Computed values

Compound	Space group	System	Functional	Result	observed
SrLaCuS3	Cmcm, orthorhombic	-	GW (G₀W₀@r2SCAN)	calculated energy band gap 2.2 eV	SrLaCuS3 (alloy, Pnma): band gap 1.86 eV (diffuse reflectance)
PdNiSn	P-62m	(10-10) surface, 18.4 Å film	DFT-r2SCAN	specific surface energy 1.5 J/m2	-